Computed values

formula & space group & system & experiment & method & remark & average volume per atom [Å³/atom] \\
\hline
HfSi2 & P6422 & - & HfSi2 (Cmcm): volume 16.23 Å³/atom (diffraction) & SCAN+rVV10 & - & 16 \\
In$_4$LaY & #216 & - & - & PBEsol & - & 25 \\
cotunnite HfO$_2$ & - & (001) biaxial strain, ε = +2.4% & unstrained HfO2 (P21/c): volume 11.53 Å³/atom (diffraction) & HSE06 & - & 10 \\
beta-cristobalite SiO$_2$ & #122 & (001) biaxial strain, ε = +1.6% & unstrained SiO2 (P3221): volume 12.57 Å³/atom (diffraction) & BKS (force field) & doubtful & 17 \\
ordered CdS$_{0.6}$Se$_{0.4}$ & #166 & - & - & r2SCAN & - & 21 \\
NbVS$_3$Te & #156 & - & - & LDA & - & 19 \\
ZnCuO$_2$ & #123 & - & - & r2SCAN+D3(BJ) & - & 9 \\
ordered Mg$_{0.5}$Cd$_{0.5}$Se & #115 & - & - & PET-OMat-S (machine-learned potential) & - & 28 \\
AuGaTe$_2$ & #122 & - & - & PBEsol & - & 30 \\
CdSnO$_3$ & #11 & under uniaxial strain of -2.25% in the [010] direction & - & PBEsol & - & 15 \\
CdTe & - & under uniaxial strain of +2% in the [001] direction & unstrained CdTe (F-43m): volume 34.01 Å³/atom (diffraction) & PBEsol+D3(BJ) & - & 33 \\
alpha-Pt$_2$Si & - & - & volume 15.49 Å³/atom (diffraction) & HSE06 & - & 15 \\